VTe in Cmcm was studied in GGA-PBEsol, where its max. atomic spin moment m$_s$ equals 1.944 μB. Within GGA-PBE, NaGdO$_2$ in I4$_1$/amd (+3% biaxial strain in the (001) plane) is found to have a max. atomic spin moment m$_s$ of 6.792 μB, an E$_{strain}$ of 14.95 meV per atom and an avg. in-plane stress (+ = tension) of 5.295 GPa. Within GGA-PBE, ScZrMn$_{12}$P$_7$ in Pm is found to have a max. atomic spin moment m$_s$ of 2.520 μB. Within r²SCAN, Mn$_2$BiAsO$_6$ in Cmc2$_1$ is found to have a max. atomic spin moment m$_s$ of 4.530 μB. Within GGA-PBE, BaSrFeBiO$_6$ in F$\bar{4}$3m (remark: not the ground state) is found to have a max. atomic spin moment m$_s$ of 2.712 μB. Within PW91, Ni$_6$MnO$_8$ in R$\bar{3}$m is found to have a max. atomic spin moment m$_s$ of 2.610 μB. Within HSE, a 2D sheet of Fe$_2$AsCl is found to have a max. atomic spin moment m$_s$ of 3.019 μB. Within LDA, Cu2FeSnS4 in Fmm2 is found to have a max. atomic spin moment m$_s$ of 2.807 μB. Within PBE+U, Gd$_3$In$_2$Cu$_5$Se$_8$ in Cm is found to have a max. atomic spin moment m$_s$ of 6.870 μB. Sc3Mn2OsSi3 in Amm2 was studied in GGA-PBE, where its max. atomic spin moment m$_s$ equals 2.450 μB. MnTe in P6$_3$/mmc was studied in PW91, where its max. atomic spin moment m$_s$ equals 3.736 μB. In the lab, MnTe (P63/mmc) shows an ordered moment of 5 μB (NiAs type, for Mn). AgCuCoO$_2$ in Pnma was studied in r²SCAN, where its max. atomic spin moment m$_s$ equals 2.460 μB. Within r²SCAN+rVV10, CuF$_2$ in Pbca (-1% uniaxial strain along [100]) is found to have a max. atomic spin moment m$_s$ of 0.744 μB, an E$_{strain}$ of 0.281 meV per atom and a uniaxial stress (tension positive) of -0.814 GPa. Measurements on CuF2 (P21/c) find an ordered moment of 0.75 μB (for Cu, at 1.9 K, by neutron diffraction, on a powder). Mn$_2$ZrTiO$_6$ in R3 (+1.5% biaxial strain in the (0001) plane) was studied in LAK, where its max. atomic spin moment m$_s$ equals 4.445 μB. CrNbO$_4$ in I$\bar{4}$m2 (+0.5% biaxial strain in the (110) plane) was studied in r²SCAN+rVV10, where its max. atomic spin moment m$_s$ equals 2.853 μB. CrI$_2$ in P2$_1$ (-1% uniaxial strain along [100]) was studied in LDA, where its max. atomic spin moment m$_s$ equals 3.877 μB. In the lab, unstrained CrI2 (Cmc21) shows an ordered moment of 2.95 μB (for Cr, 8 K, time-of-flight neutron powder diffraction). Within GGA-PBEsol, double perovskite Sr₂CuTeO₆ is found to have a max. atomic spin moment m$_s$ of 0.590 μB. When Sr2CuTeO6 (I4/m) is measured, the ordered moment is 0.69 μB (tetragonal double perovskite, powder, for Cu, 1.5 K, neutron diffraction). Within GGA-PBEsol, BaSrV$_2$O$_6$ in P$\bar{6}$m2 (spins ferromagnetic) is found to have a max. atomic spin moment m$_s$ of 0.220 μB. MoOS in F-43m (+3.6% shear strain between [001] and [110]) was studied in SCAN, where its max. atomic spin moment m$_s$ equals 1.775 μB. MgCr$_2$S$_4$ in Fd$\bar{3}$m (at 5 GPa) was studied in vdW-DF-cx, where its max. atomic spin moment m$_s$ equals 2.854 μB. Bi$_2$Cr$_3$SbO$_9$ in C2/m was studied in PBE+U, where its max. atomic spin moment m$_s$ equals 2.910 μB. Mo2Co in Fm-3m (at 2.5 GPa) was studied in LDA (remark: not the ground state; doubtful), where its max. atomic spin moment m$_s$ equals 0.001 μB. A 2D sheet of HfVS$_3$Se (on the lattice of HfSnS3Se) was studied in HSE, where its max. atomic spin moment m$_s$ equals 1.220 μB. Within GGA-PBE, Sc$_2$Fe$_3$Si in P6$_3$/mmc is found to have a max. atomic spin moment m$_s$ of 1.600 μB. Within GGA-PBEsol, hexagonal Gd2O3 in P-3m1 (+2% biaxial strain in the (0001) plane) is found to have a max. atomic spin moment m$_s$ of 6.779 μB, an E$_{strain}$ of 8.620 meV per atom and an avg. in-plane stress (+ = tension) of 5.046 GPa. Within HSEsol, BiMnO$_2$S in P4mm (on the lattice of BiCoO2S) is found to have a max. atomic spin moment m$_s$ of 3.283 μB. Within r²SCAN, Co$_2$AgP$_2$O$_8$ in P2$_1$/c is found to have a max. atomic spin moment m$_s$ of 2.780 μB. Within r²SCAN, Sr$_3$MnVO$_7$ in Amm2 is found to have a max. atomic spin moment m$_s$ of 3.360 μB. Within PBE+U, Li$_8$CrO$_6$ in P6$_3$cm is found to have a max. atomic spin moment m$_s$ of 1.960 μB. Within PBE+U, Sr$_2$VFeO$_5$ in Fmm2 is found to have a max. atomic spin moment m$_s$ of 4.150 μB. Within r²SCAN, CuZn5O6 in Cm is found to have a max. atomic spin moment m$_s$ of 0.626 μB. Cs2CoSe2 in Ibam (+1.6% biaxial strain in the (100) plane, other dimensions held) was studied in GGA-PBEsol (remark: not the ground state), where its max. atomic spin moment m$_s$ equals 2.135 μB, its E$_{strain}$ equals 2.652 meV per atom and its avg. in-plane stress (+ = tension) equals 0.749 GPa.